Simulation summary

When rhombohedral MgZn6Se6Te (No. 160) is calculated with HISS, the calculated band gap is 1.67 eV.

When Au4AgIn (C2/m) (-1.6% uniaxial strain along [001]) is calculated with HSE06, the calculated band gap is 0.00 eV.

Experiment gives Al2S3 (wurtzite) a band gap of 4.1 eV (298 K). We ran vdW-DF on monoclinic aluminum sulfide (No. 12) and found that its calculated band gap is 2.09 eV.

When unstrained SnS (orthorhombic layered, Pnma) is measured, the band gap is 1.15 eV (80 K, optical absorption). When orthorhombic tin monosulfide (No. 62) (uniaxial [010] strain of -2.25%, laterally clamped) is calculated with HSE06, the calculated band gap is 1.06 eV.

When rhombohedral CdIn4P4Se (No. 160) (shear strain of +2.4% between the [1-100] and [11-20] directions) is calculated with HSE06, the calculated band gap is 1.14 eV.

We ran HSE06 on tetragonal Cd5OSe4 (No. 119) (in the Cd5OS4 lattice) and found that its calculated band gap is 1.37 eV.

When trigonal Hf3Zr2S6Se4 (No. 156) (under 0.5 GPa) is calculated with HSE06+D3(BJ), the calculated band gap is 0.70 eV.

When V3ZnCu (I4mm) is calculated with HSE06, the calculated band gap is 0.00 eV.

We ran r²SCAN on rhombohedral HgIn4As4Se (No. 160) (in the HgIn4As4S lattice) (remark: doubtful: the gap is so narrow that the bands may be crossed or inverted) and found that its calculated band gap is 0.10 eV.

When hexagonal TiPdAl (No. 194) is calculated with PBEsol+SOC, the calculated band gap is 0.00 eV.

We ran HSE06 on zinc aluminate spinel (No. 227) (-0.75% uniaxial strain parallel to [110]) and found that its calculated band gap is 5.98 eV.

We ran DD-r²SCANH on rhombohedral RbCl3 (No. 166) and found that its calculated band gap is 6.36 eV.

When Mn2SnSe4 (Cmmm) (on the lattice of Mn2SnS4) is calculated with HSE06 (remark: doubtful), the calculated band gap is 0.31 eV.

When orthorhombic Hf2AlSi2 (No. 71) (biaxial ε∥ = +0.8%, (010) plane) is calculated with HSE06, the calculated band gap is 0.00 eV.

When Pd2Ni4ZnCd5 (I4/mmm) is calculated with HSE12s, the calculated band gap is 0.00 eV.

Experiment gives unstrained HgTe (F-43m) a band gap of 0 eV (a semimetal, at an unstated temperature). When cubic mercury telluride (No. 216) (biaxial ε∥ = +1%, (110) plane) is calculated with r²SCAN+D3(BJ)+SOC (remark: doubtful: so small a gap may close between the k-points), the calculated band gap is 0.03 eV.